First-principles data

Rb3K3TeS2Se3 (R3), uniaxially strained by -1.5% along [1-100] | DFT-HSE06 | volume 37.5 Å³ per atom
Sc2PtPd (Fm-3m) | DFT (LDA) | volume 16.8 Å³ per atom
NiPt2Rh (P4/mmm) | DFT-r2SCAN | volume 13.9 Å³ per atom
Cr4N (Cmmm) | TPSS | volume 10.3 Å³ per atom
ordered AlAs0.5Sb0.5 (R3m) | PET-MAD-S 1.6 (machine-learned potential) | volume 26.2 Å³ per atom
ZrSSe (P21/m) | r²SCAN+D3(BJ) | volume 24.3 Å³ per atom
fluorite-type PtSn2, biaxially strained by +2% in the (111) plane | optB88-vdW | volume 24.7 Å³ per atom; vs measured: unstrained PtSn2 (Fm-3m): volume = 22.19 Å³/atom (diffraction)
MgLaCuP2 (P3m1) | DFT-r2SCAN | volume 20.6 Å³ per atom